crystal; symmetry; theory; atomic volume [Å³/atom]; experiment
K2MnCl6; Fm-3m; r2SCAN+U; 25.4; volume 24.92 Å³/atom (diffraction)